Calculated properties

monoclinic Ag$_3$Ga$_2$InO$_6$ (space group C2/m, #12) by r2SCAN+D4 => atomic volume 12.7 Å³ per atom
cubic AuCaSbSr (space group F$\bar{4}$3m, #216), under uniaxial strain of +1.5% in the [100] direction, other dimensions fixed by evGW0@r2SCAN => theoretical smallest direct gap 0.789 eV
MnPd2Ga (space group Fm-3m) by r²SCAN => lowest optical phonon frequency at Γ (imaginary shown as negative) 120.2 cm^-1
orthorhombic PdSb$_2$Sn (space group Cmmm, #65) by r²SCAN => atomic volume 24.7 Å³ per atom
AgCu (space group Pm-3m), on the lattice of PdCu by GGA-PBEsol => density of states within about 0.2 eV of the Fermi energy 0.285 states/eV per atom
rhombohedral Ba$_3$Lu$_4$O$_9$ (space group R3, #146), under uniaxial strain of +1.5% in the [1$\bar{1}$00] direction, other dimensions fixed by GGA-PBEsol => lowest optical phonon frequency at Γ (imaginary shown as negative) 32.65 cm^-1, mean electronic dielectric constant ε$_∞$ 4.383, directionally averaged long-wavelength refractive index 2.094
hexagonal SnAs (tin arsenide) (space group P6$_3$/mmc, #194) by HSE06 => atomic volume 23.9 Å³ per atom
monoclinic GeKO$_5$Ta (space group C2/c, #15) by GGA-PBEsol => hole effective mass (harmonic mean over directions) 2.438 m_e
PSeBr (space group R3m) by PET-OMat-S+D3(BJ) (machine-learned potential) => enthalpy of formation -0.23 eV per atom
monoclinic Au$_2$Sb$_2$Sn (space group C2/m, #12) by r²SCAN => density of states within about 0.4 eV of the Fermi energy 0.444 states/eV per atom
Pd5Ni (space group P4/mmm) by PET-OMat-S (machine-learned potential) => lowest optical phonon frequency at Γ (imaginary shown as negative) 72.05 cm^-1
monoclinic BaGeP$_2$Se$_8$ (space group C2/m, #12) by GGA-PBEsol => lowest optical phonon frequency at Γ (imaginary shown as negative) -34.82 cm^-1
Fe2CoNi5 (space group P2/m) by EAM (force field) => atomic volume 11.1 Å³ per atom
rhombohedral CTi$_3$ (space group R$\bar{3}$c, #167) by SevenNet-0 (machine-learned potential) => enthalpy of formation -0.56 eV per atom
hexagonal CrN (chromium nitride) (space group P$\bar{6}$m2, #187) by r²SCAN => elastic modulus C$_{13}$ 184.1 GPa, elastic modulus C$_{33}$ 1007 GPa, elastic modulus C$_{44}$ 190.1 GPa, ν$_H$ 0.239, polycrystalline longitudinal sound velocity 10.28 km s⁻¹, polycrystalline shear wave velocity 6.020 km s⁻¹ [expt.: CrN (Fm-3m): Poisson's ratio = 0.22 (film)]
trigonal C$_5$GeSn$_2$ (space group P3m1, #156) by GGA-PBEsol => enthalpy of formation 1.16 eV per atom
TaRhAl (space group Imma) by MACE-MPA-0 (machine-learned potential) => B$_0$ 224 GPa
rhombohedral SSc$_2$Te (space group R3m, #160) by HSE06 => elastic modulus C$_{33}$ 174.7 GPa, elastic modulus C$_{44}$ 65.12 GPa, ν$_H$ 0.235, polycrystalline longitudinal sound velocity 5.752 km s⁻¹, polycrystalline shear wave velocity 3.386 km s⁻¹, Debye temperature Θ$_D$ from the average sound velocity 406.1 K
trigonal AlBPSb (space group P3m1, #156), -1% biaxial strain parallel to (0001) by GGA-PBEsol => theoretical smallest direct gap 1.272 eV
beta-arsenic tritelluride, -1.5% uniaxial strain parallel to [0001] by rVV10 (remark: doubtful: the gap is so narrow that the bands may be crossed or inverted) => theoretical smallest direct gap 0.058 eV [expt.: unstrained As2Te3 (monoclinic, C2/m): band gap = 1.0 eV (0 K)]
orthorhombic InLaSe$_3$ (space group Pnma, #62), lattice fixed to that of LaLuSe$_3$ by GGA-PBEsol => theoretical smallest direct gap 0.996 eV
tetragonal CuMgPd$_2$ (space group P4/mmm, #123) by HSE06 => density of states within about 0.2 eV of the Fermi energy 0.153 states/eV per atom, average v$_F$ 10.34 10⁵ m/s
Lu2BiAsO8 (space group C2) by r²SCAN => static dielectric constant κ 17.7
Co9Cu2Pd (space group Immm) by EAM (force field) => B$_0$ 165 GPa
orthorhombic Cd$_3$Pd (space group Fmmm, #69) by HSE06 => atomic volume 18.8 Å³ per atom
trigonal KAlO$_2$ (potassium aluminate) (space group P$\bar{3}$m1, #164) by PBEsol+D3 => atomic volume 11.1 Å³ per atom [expt.: KAlO2 (Pbca): volume = 14.35 Å³/atom (diffraction)]
trigonal C$_2$Ge$_7$Si$_3$ (space group P3m1, #156) by PET-OMat-S (machine-learned potential) => enthalpy of formation 0.41 eV per atom
cubic Co$_2$InSc (space group Fm$\bar{3}$m, #225) by optB86b-vdW => B$_0$ 144 GPa
monoclinic CuLaS$_3$Sn (space group P2$_1$/m, #11), -2% biaxial strain parallel to (001) by GGA-PBEsol => lattice constant a 3.954 Å, b-axis lattice constant 10.56 Å, unit-cell parameter c 6.710 Å, density 5.175 g cm⁻³, mean NN distance 2.467 Å, d$_{min}$(Cu–first shell) 2.308 Å
beta-indium monoselenide (space group P6$_3$/mmc, #194) by DD-r2SCANH => theoretical smallest direct gap 1.646 eV [expt.: band gap = 1.28 eV]
wurtzite cadmium oxide by LDA => lowest optical phonon frequency at Γ (imaginary shown as negative) 59.67 cm^-1
rhombohedral AsCdSe$_3$ (space group R$\bar{3}$, #148), lattice fixed to that of CdPSe$_3$ by r2SCAN+D3(BJ) => theoretical bandgap energy 1.46 eV